Calculated properties

- GeSiN2O (Cm, no. 8), uniaxially strained by -1.5% along [100], zero transverse strain: GGA-PBE (remark: doubtful) orientationally averaged effective hole mass (harmonic average) 3.284 m_e
- Ge2Sb2Se2Te3 (Cm), +0.5% uniaxial strain along [100]: r²SCAN (remark: doubtful: the gap is so narrow that the bands may be crossed or inverted) calculated band-gap energy 0.14 eV
- Ca5ZnO6 (Amm2, no. 38): GGA-PBE (remark: doubtful: it includes the strain energy of another functional's geometry) ΔEf -2.68 eV atom⁻¹
- HfGeTi2S8 (Pmm2, no. 25): GGA-PBE calculated lowest direct band-gap energy E_dir 0.348 eV
- MgFeF4 (Cmmm, no. 65), uniaxially strained by -2.25% along [001], zero transverse strain: PBE+U highest spin magnetic moment among all atomic sites 3.813 μ_B, energy difference ΔE with respect to the unstrained lattice 3.862 meV atom⁻¹, uniaxial stress (+ tensile, − compressive) -3.856 GPa
- L12 Pt3Fe (Pm-3m): SevenNet-l3i5 (machine-learned potential) (remark: not the ground state; without LO-TO splitting) highest-frequency Γ mode without LO–TO splitting 189 cm^-1
- Mg2CdGeO4 (P4mm, no. 99): rev-vdW-DF2 volume per atom 12.9 Å³ per atom
- ordered MgSn0.5Ge0.5O3 (R3, no. 146), uniaxially strained by +2% along [11-20], zero transverse strain: HSE06@PBE calculated lowest direct band-gap energy E_dir 4.553 eV
- LiBiCl4 (C2/m): MACE-MPA-0+D3(BJ) (machine-learned potential) volume per atom 25.5 Å³ per atom
- Ag (Fm-3m): EAM (force field) E − E_hcp -0.94 meV atom⁻¹
- InGaNAs (Pm), +1% uniaxial strain along [010]: r2SCAN+rVV10 density of states within about 0.2 eV of the Fermi energy 0.083 states/eV per atom
- SnSiSSe3, sheet, +2.4% biaxial strain in its plane: r2SCAN+D3(BJ) (remark: doubtful) electron affinity (EA) 5.70 eV
- GeSc2Se2Te2 (I-4m2, no. 119), -2% (001) biaxial strain: r²SCAN orientationally averaged effective hole mass (harmonic average) 0.179 m_e, energy difference ΔE with respect to the unstrained lattice 10.62 meV atom⁻¹, average in-plane stress (tensile positive) -3.343 GPa
- AlB7N8 (Imm2, no. 44): PBE+D3(BJ) unit-cell edge length a 2.577 Å, b 25.95 Å, unit-cell parameter c 4.531 Å, crystal density 2.353 g/cc, mean NN distance 1.477 Å, min. B–1NN distance 1.331 Å
- Ga2Cu (P4/mmm): WC calculated band-gap energy 0.00 eV
- MgCdHgTe3 (P3m1, no. 156): revPBE calculated band-gap energy 0.26 eV
- ordered Hf0.5Zr0.5GeO4 (I-4, no. 82), +1% (100) biaxial strain: GGA-PBE volume per atom 10.8 Å³ per atom
- Sn11VO24 (Pmm2, no. 25): HSE06 highest spin magnetic moment among all atomic sites 0.595 μ_B
- 2H-SiC (P63mc), +1.5% biaxial strain in the (0001) plane: GGA-PBE (remark: without LO-TO splitting) highest-frequency Γ mode without LO–TO splitting 803 cm^-1; vs measured: unstrained SiC (3C (zinc blende), F-43m): highest zone-centre phonon 797.5 cm⁻¹ (292 K, FTIR reflectance)
- TiSiO4 (Cmmm, no. 65): GGA-PBE orientationally averaged effective hole mass (harmonic average) 1.895 m_e, Hill-averaged shear modulus GH 144.5 GPa, VRH-averaged elastic modulus E 360.0 GPa, Hill-averaged Poisson ratio 0.245, polycrystalline P-wave velocity 10.17 km s⁻¹
- cuprite (Cu2O): GGA-PBE volume per atom 13.5 Å³ per atom; vs measured: volume 12.96 Å³/atom (diffraction)
- chalcopyrite CuGaSe2: mBJ calculated band-gap energy 1.02 eV; vs measured: band gap 1.7 eV (chalcopyrite)
- GeBi4Te7 (P-3m1, no. 164), uniaxially strained by -1.5% along [0001]: GFN1-xTB (tight binding) energy difference ΔE with respect to the unstrained lattice 0.652 meV atom⁻¹, uniaxial stress (+ tensile, − compressive) -0.450 GPa
- Ba2Pt5Pd5 (Cmmm, no. 65): PET-OMat-S (machine-learned potential) volume per atom 19.7 Å³ per atom
- Sr2TiSnO6 (P4/mmm, no. 123): rigid-ion Morse (force field) volume per atom 12.8 Å³ per atom
- HfTi3NbN5 (R3m, no. 160): SevenNet-0 (machine-learned potential) (remark: without LO-TO splitting) highest-frequency Γ mode without LO–TO splitting 570 cm^-1
- ordered Sn0.5Ge0.5 (R-3m, no. 166), uniaxially strained by +1.5% along [11-20]: PBE+SOC density of states within about 0.2 eV of the Fermi energy 0.046 states/eV per atom
- PtCu3Al4 (P4/mmm, no. 123): PET-MAD-S 1.6 (machine-learned potential) (remark: without LO-TO splitting) highest-frequency Γ mode without LO–TO splitting 374 cm^-1
- ZnO (P63mc, no. 186): GGA-PBE volume per atom 12.3 Å³ per atom
- Fe5Ni2 (C2/m, no. 12), -2.4% (001) biaxial strain: GGA-PBE (remark: doubtful) energy difference ΔE with respect to the unstrained lattice 16.11 meV atom⁻¹
- Na2Cu2MoO6 (C2, no. 5): PET-OMat-S (machine-learned potential) lowest zone-center optical phonon frequency (negative if imaginary) 49.14 cm^-1
- PbCdSSe (P3m1): SCAN orientationally averaged effective hole mass (harmonic average) 0.522 m_e